Formula, Space group, Case, Theory, Remark, Result, measured
Li3SI, R3, -, PBE+D3(BJ), -, minimum optical phonon frequency ω_min at the Γ point (imaginary modes negative) 39.59 1/cm, -
Ca6SiGeO2, Imm2, under uniaxial strain of +2.4% in the [100] direction, HSE06@PBE, -, calculated band-gap energy 0.73 eV, "unstrained Ca6SiGeO2 (alloy, Pnma): band gap = 0.84 eV (diffuse reflectance)"
LiInSe2, P-4m2, -, PBEsol0, -, calculated band-gap energy 2.58 eV, "LiInSe2 (orthorhombic, Pna21): band gap = 2.86 eV (direct)"
MgHf, R-3m, -, PET-OMat-S (machine-learned potential), -, minimum optical phonon frequency ω_min at the Γ point (imaginary modes negative) 103.2 1/cm, -
TiWN2, P-6m2, at 7.5 GPa, PBEsol, -, mean atomic volume 9.4 Å^3/atom, -
rutile GeO2, P4_2/mnm, -, LAK, -, mean atomic volume 9.6 Å^3/atom, volume = 9.26 Å³/atom (diffraction)
Ge2BiSb3Se8, C222, -, PET-MAD-S 1.6 (machine-learned potential), -, formation energy -0.15 eV atom⁻¹, -
half-Heusler MgAuSn, -, -, SCAN, -, mean atomic volume 21.7 Å^3/atom, volume = 21.95 Å³/atom (diffraction)
K6HgTe4, P63mc, -, r2SCAN+D3(BJ), -, average electron effective mass 0.32 m_e, -
TiSnS3Se, P3m1, -, LDA, doubtful: it includes the strain energy of another functional's geometry, formation energy -0.87 eV atom⁻¹, -
Bi, -, 2D slab, PET-OMAD-S (machine-learned potential), -, mean 2D Young's modulus 30.97 N/m, -
orthorhombic OsB2, Pmmn, -, r²SCAN, -, a 2.881 Å; unit cell dimension b 4.693 Å; cell length c 4.080 Å; ρ_calc 12.75 g/cm³; mean distance to the closest neighbouring atom 1.939 Å; shortest B–neighbor distance in the first coordination shell 1.824 Å, "a = 4.685, b = 2.873, c = 4.077 Å (orthorhombic, powder XRD, on the paper's own axes), density = 12.83 g/cm³ (orthorhombic, theoretical density from lattice)"
GeSi2O6, C222, pressure: 8 GPa, PBE, -, a 5.071 Å; unit cell dimension b 8.751 Å; cell length c 5.655 Å; ρ_calc 2.975 g/cm³; mean distance to the closest neighbouring atom 1.617 Å; ΔV/V_0 -6.399 %, -
AgCuPdBi, F-43m, -, r²SCAN, -, minimum optical phonon frequency ω_min at the Γ point (imaginary modes negative) 77.63 1/cm, -
Zn6SeTe5, Cmmm, -, LDA, -, electronic DOS in a window of about ±0.4 eV centered on the Fermi energy 0.453 states/eV per atom, -
HfZr3S8, -, 2D slab, r²SCAN, -, formation energy -1.81 eV atom⁻¹, -